Calculated properties

Q: What does DFT-r2SCAN give for Hf2ZrVN4 [Pmmm] (on the lattice of Hf2ZrTiN4)?
A: The bulk modulus is 261 GPa.

Task: estimate the SevenNet-0 (machine-learned potential) result for SmMn₂Ga₂ [I4/mmm, No. 139] (remark: not the ground state).
Answer: bulk modulus 78 GPa

Task: estimate the GFN1-xTB (tight binding) result for Al₄GaP₃As₂ [Cm, No. 8].
Answer: bulk modulus 67 GPa

Q: What does DFT-r2SCAN give for TiNi6Ge [P4/mmm]?
A: The bulk modulus is 214 GPa.

Q: What does DFT-PBEsol give for RuAl₅ [P3̄m1, No. 164]?
A: The bulk modulus is 104 GPa.

Q: What does DFT-HSE06 give for MgYRh2Ge2 [P-3m1]?
A: The bulk modulus is 115 GPa.

Task: estimate the DFT-PBEsol result for LiSnNO [Pmmn].
Answer: bulk modulus 115 GPa

Q: What does PET-OMAD-S (machine-learned potential) give for Ca3RhCu [P21/m]?
A: The bulk modulus is 42 GPa.

Q: What does PET-OMAD-S (machine-learned potential) give for BaSn2Te3 [P-3m1] (P3m1 order with 33% unlike pairs)?
A: The bulk modulus is 37 GPa.

Q: What does DFT-r2SCAN give for lanthanum arsenate (LaAsO₄) [I4₁/amd, No. 141]?
A: The bulk modulus is 119 GPa.

Q: What does DFT-r2SCAN give for V₃MoC₄ [P4/mmm, No. 123]?
A: The bulk modulus is 326 GPa.

Task: estimate the MACE-MPA-0 (machine-learned potential) result for TiVFeCo [F4̄3m, No. 216].
Answer: bulk modulus 161 GPa

Task: estimate the SG4 result for RhZn₇ [Fm3̄m, No. 225] (in the RhPd₇ lattice).
Answer: bulk modulus 93 GPa

Q: What does PET-MAD-S 1.6+D3(BJ) (machine-learned potential) give for Ca3PBrCl2 [P4/mmm]?
A: The bulk modulus is 42 GPa.

Task: estimate the PET-MAD-S 1.6 (machine-learned potential) result for metallic lithium (Li) [I4/mmm, No. 139].
Answer: bulk modulus 14 GPa
Experimentally, Li (bcc, Im-3m) has a bulk modulus of 11.6 GPa (298 K).

Q: What does DFT-PBEsol give for BaHfAs₂O₈ [P3̄m1, No. 164]?
A: The bulk modulus is 64 GPa.

Q: What does DFT-PBEsol give for YAl₃O₆ [R3̄, No. 148]?
A: The bulk modulus is 178 GPa.

Task: estimate the SevenNet-0 (machine-learned potential) result for Rh₃Co₄Ti [Pmm2, No. 25].
Answer: bulk modulus 175 GPa

Q: What does SevenNet-l3i5 (machine-learned potential) give for Ba₄Hf₃RuO₁₂ [P4/mmm, No. 123]?
A: The bulk modulus is 157 GPa.

Q: What does PET-OMat-S (machine-learned potential) give for Zr₂MnFeIr₂Al₂ [P4̄m2, No. 115]?
A: The bulk modulus is 171 GPa.

Task: estimate the DFT-PBEsol result for CrNi2AuN [P4/mmm] (remark: not the ground state).
Answer: bulk modulus 220 GPa

Q: What does DFT-HSE06 give for NbC [P-6m2]?
A: The bulk modulus is 295 GPa.
As measured, NbC (Fm-3m) has a bulk modulus of 300 GPa (room-temperature experiment of Brown et al. 1966).

Q: What does AM05 give for RbLiZnS₂ [I4̄m2, No. 119]?
A: The bulk modulus is 33 GPa.

Q: What does PET-OMat-S (machine-learned potential) give for Pt₃Ni₄Sn [C2/m, No. 12]?
A: The bulk modulus is 191 GPa.

Task: estimate the MACE-MPA-0 (machine-learned potential) result for Cr₂Ni₂C [R3̄m, No. 166].
Answer: bulk modulus 178 GPa

Task: estimate the rVV10 result for Ta2Sn2S7Se [P3m1].
Answer: bulk modulus 41 GPa

Q: What does DFT-r2SCAN give for Y₂MnRu₂ [Immm, No. 71]?
A: The bulk modulus is 102 GPa.

Q: What does r2SCAN+rVV10 give for SnTiPt₂Se₈ [P2/m, No. 10]?
A: The bulk modulus is 35 GPa.

Task: estimate the SevenNet-0+D3(BJ) (machine-learned potential) result for CdSbI [P21/m] (remark: doubtful: the cell is unstable against strain in DFT).
Answer: bulk modulus 19 GPa

Task: estimate the DFT-r2SCAN result for Na₂LiCoH₆ [P3̄m1, No. 164].
Answer: bulk modulus 23 GPa

Q: What does SevenNet-0 (machine-learned potential) give for Ba₂Au₂Sn [C2/c, No. 15]?
A: The bulk modulus is 33 GPa.

Q: What does MACE-MPA-0 (machine-learned potential) give for MnPd₅ [Cmmm, No. 65]?
A: The bulk modulus is 142 GPa.